Computed values

HSE predicts that triclinic SnPbAuI7 (P1) has a calculated VBM–CBM gap of 1.38 eV.
GGA-PBEsol predicts that monoclinic In2GaAs2Bi (Cm) (with the lattice vectors of In2GaAs2Sb) has a calculated VBM–CBM gap of 0.00 eV.
vdW-DF3-opt2 gives orthorhombic CuInSSe (I212121) a calculated VBM–CBM gap of 0.00 eV. When CuInSSe (alloy, I-42d) is measured, the band gap is 1.2 eV.
r2SCAN+D3(BJ) predicts that rhombohedral Ga3InS6 (R3) has a calculated VBM–CBM gap of 0.94 eV.
r²SCAN predicts that W2MoS3Se3 (Cm) has a calculated VBM–CBM gap of 1.09 eV.
HSE gives stannite Cu2ZnGeS4 (I-42m) (-1.5% biaxial strain in (001), no Poisson relaxation) a calculated VBM–CBM gap of 1.83 eV. As measured, unstrained Cu2ZnGeS4 (stannite, I-42m) has a band gap of 2.25 eV (300 K, direct).
HSE predicts that RbK5P2 (P3m1) (+1.5% biaxial strain in the (0001) plane, other dimensions held) has a calculated VBM–CBM gap of 0.69 eV.
HISS predicts that monoclinic BaAs2Bi (C2/m) has a calculated VBM–CBM gap of 0.70 eV.